How well do first-principles methods describe NaCl-type TmSb?

Debye temperature
- calculated, r2SCAN+rVV10: 248 K
- lab: 237 K

Volume
- calculated, r2SCAN: 28.54 Å³/atom
- calculated, r2SCAN+rVV10: 28.13 Å³/atom
- calculated, PET-OMat-S (machine-learned potential): 28.89 Å³/atom
- calculated, TM: 28.95 Å³/atom
- calculated, PBEsol: 28.67 Å³/atom
- calculated, MACE-MPA-0 (machine-learned potential): 28.94 Å³/atom
- calculated, PBE: 30.38 Å³/atom
- calculated, r2SCAN+D4: 29.6 Å³/atom
- lab: 28.14 Å³/atom (diffraction)
- lab: 29.65 Å³/atom (diffraction)

Lattice constant a
- calculated, PBE: 6.241 Å
- calculated, PBEsol: 6.121 Å
- lab: 6.087 Å (NaCl type)
- lab: 6.19 Å (diffraction)
- lab: 6.083 Å (NaCl type)